Computed values

CoAg3Sn4 [P-3m1] by BLYP (remark: doubtful: it includes the strain energy of another functional's geometry) -> formation energy 0.2 eV per atom
Hg2ZnSb2 [P3m1], +1% biaxial strain in the (0001) plane, other dimensions held by DFT-r2SCAN -> electronic density of states near the Fermi level (within about 0.2 eV) 0.405 states/eV per atom, E_strained − E_unstrained 1.601 meV per atom, mean in-plane normal stress in the tension-positive convention 1.036 GPa
MgSe5Te2Zn6 [R3m, rhombohedral], -0.8% biaxial strain parallel to (0001) by PET-OMAD-S (machine-learned potential) -> E_strained − E_unstrained 1.041 meV per atom, mean in-plane normal stress in the tension-positive convention -0.858 GPa
TaW2Mo5 [P42/mmc] by DFT-r2SCAN -> mean atomic volume 16 Å³ per atom
Al2Hf2Ir2MnNi [P-4m2, tetragonal] by DFT-PBEsol -> bulk elastic modulus 208 GPa
P2S3 [P2_1/m, monoclinic] by rev-vdW-DF2 (remark: doubtful: so small a gap may close between the k-points) -> lowest photon energy hν with α ≥ 10 μm⁻¹ 0.723 eV, spectral reflectance at 589 nm 54.03 %, refractive index n (λ = 589 nm) 3.625, extinction coefficient at 589 nm 3.187, refractive index n (λ = 193 nm) 1.456, extinction coefficient at 193 nm 1.855
HfInV2 [P4/mmm, tetragonal], lattice parameters set to HfZr2In values by DFT-r2SCAN -> bulk elastic modulus 40 GPa
SeSn [P6_3/mmc, hexagonal] by rev-vdW-DF2 -> bulk elastic modulus 46 GPa [experiment: SeSn (Pnma): bulk modulus = 31 GPa (isothermal)]